{"formula": "orthorhombic Hf3AlN", "sg": "Cmcm", "case": "substitutional Ag impurity at the Hf site (14-fold site), 1 in 18", "xc": "DFT (PBEsol)", "mean density of states in a window of roughly ±0.4 eV centred on EF [states/eV per atom]": 0.537}
{"formula": "Fe5Co", "sg": "P-3m1", "case": "(11-20) surface, 7.9 Å film", "xc": "hybrid DFT (HSE06)", "electron work function [eV]": 4.86}
{"formula": "InNiO3", "sg": "R3c", "case": "(11-20) surface, 5.2 Å film", "xc": "hybrid DFT (HSE06)", "remark": "doubtful: it includes the strain energy of another functional's geometry", "surface energy γ [J/m^2]": 0.86}
{"formula": "tetragonal MoAl4", "sg": "I4/m", "case": "(110) facet, 9.3 Å film", "xc": "TM", "electron work function [eV]": 4.10}
{"formula": "orthorhombic aluminium oxychloride (AlOCl)", "sg": "Pca2_1", "case": "sheet, 1 layer", "xc": "HSE06+D3", "remark": "doubtful", "orientationally averaged effective hole mass (harmonic average) [m0]": 1.463}
{"formula": "monoclinic Au8Ag2InSn", "sg": "C2/m", "xc": "PET-MAD-S 1.6 (machine-learned potential)", "polycrystalline shear wave velocity [km/s]": 0.862, "Debye temperature (elastic) [K]": 110.6}
{"formula": "rhombohedral lead metastannate (PbSnO3)", "sg": "R-3", "case": "(11-20) facet, 5.5 Å film", "xc": "hybrid DFT (HSE06)", "calculated minimum direct band gap [eV]": 4.122, "measured": "bulk PbSnO3 (Fd-3m): band gap 2.8 eV (powder, UV-vis diffuse reflectance)"}
{"formula": "monoclinic Al3NAsSb", "sg": "Cm", "xc": "DFT (PBEsol)", "mean density of states in a window of roughly ±0.4 eV centred on EF [states/eV per atom]": 0.213}
{"formula": "monoclinic Sc4AsTe4", "sg": "C2/m", "case": "(010) facet, 6.0 Å film", "xc": "r2SCAN+SOC", "mean density of states in a window of roughly ±0.2 eV centred on EF [states/eV per atom]": 0.444}
{"formula": "YTlSSe", "sg": "P63mc", "case": "(11-20) surface, 10.1 Å film", "xc": "HISS", "remark": "doubtful: it includes the strain energy of another functional's geometry", "surface energy γ [J/m^2]": 0.62}
{"formula": "LaPd2Sb2", "sg": "P4/nmm", "case": "(100) surface, 4.6 Å film", "xc": "DFT (r2SCAN)", "electron work function [eV]": 4.33}
{"formula": "orthorhombic PdPt5AlIn", "sg": "Immm", "xc": "DFT (r2SCAN)", "bulk modulus B0 [GPa]": 222}
{"formula": "rhombohedral magnesium zirconate (MgZrO3)", "sg": "R3c", "xc": "DFT (r2SCAN)", "average volume per atom [Å^3/atom]": 11.5}
{"formula": "tetragonal Y3Pd12Ag", "sg": "P4/mmm", "case": "neutral Y vacancy (site 2 of 2), 32-atom cell, from the pure elements", "xc": "DFT (r2SCAN)", "E_f [eV]": 5.32}
{"formula": "IrN2", "sg": "P21/c", "xc": "evGW@r2SCAN", "calculated widest gap in the density of states around EF [eV]": 1.037, "calculated energy separation between the highest filled and lowest empty states [eV]": 1.037}
{"formula": "hexagonal AgCu6In", "sg": "P-6m2", "case": "substitutional Fe impurity at the Cu site (site 1 of 2), 1 in 18", "xc": "DFT (r2SCAN)", "a-axis lattice constant [Å]": 5.341, "cell length c [Å]": 4.332, "doped-site bond distance d_avg, averaged over the 12 nearest neighbours [Å]": 2.667, "relative change in volume per atom [%]": 0.496}